With r²SCAN, we obtain for SrPb2NdGaTi3O12 in P1 (remark: 4f moments left out) a magnetization M of 0.0 μB/atom.
With r²SCAN, we obtain for a (001) slab of Ta<sub>9</sub>Au<sub>2</sub> in P4/nmm a surface energy per unit area of 1.7 J/m2.
With r²SCAN, we obtain for SrCuSF in P4/nmm a heat of formation of -2.3 eV per atom.
In the lab, Tm4Si2O7S3 (I41/amd) shows a volume of 14.05 Å³/atom (diffraction). Calculations on Tm<sub>4</sub>Si<sub>2</sub>O<sub>7</sub>S<sub>3</sub> in I4<sub>1</sub>/amd with r²SCAN yield a mean atomic volume of 14 Å3/atom.
Calculations on Zn<sub>11</sub>Fe<sub>6</sub>Sn<sub>6</sub>O<sub>32</sub> in R32 with r2SCAN+U yield a rigidity modulus of 65 GPa and a Young's modulus of elasticity of 172 GPa.
Calculations on anti-CdI2-type dititanium oxide with GGA-PBEsol yield a bulk modulus K of 198 GPa.
Calculations on MgTi<sub>3</sub>N<sub>4</sub> in Cmmm with r²SCAN yield a rigidity modulus of 199 GPa and a Young's modulus of elasticity of 477 GPa.
With r²SCAN, we obtain for MnGa<sub>15</sub>As<sub>15</sub>Se in Cm a bulk modulus K of 70 GPa.
In experiments on Cu2GeSe3 (Cc), the volume is 21.48 Å³/atom (293 K, diffraction). Calculations on orthorhombic Cu2GeSe3 in Imm2 with r²SCAN yield a mean atomic volume of 22 Å3/atom.
With r2SCAN+rVV10, we obtain for a neutral Zn monovacancy in zinc-blende ZnO a change in net spin moment caused by a single vacancy of 1.79 μ_B.
With r²SCAN, we obtain for Ni<sub>2</sub>GaGe<sub>3</sub> in P-4m2 a magnetization M of 0.0 μB/atom.
Calculations on CsCuZrTe<sub>3</sub> in Cmcm with r²SCAN yield a bulk modulus K of 27 GPa.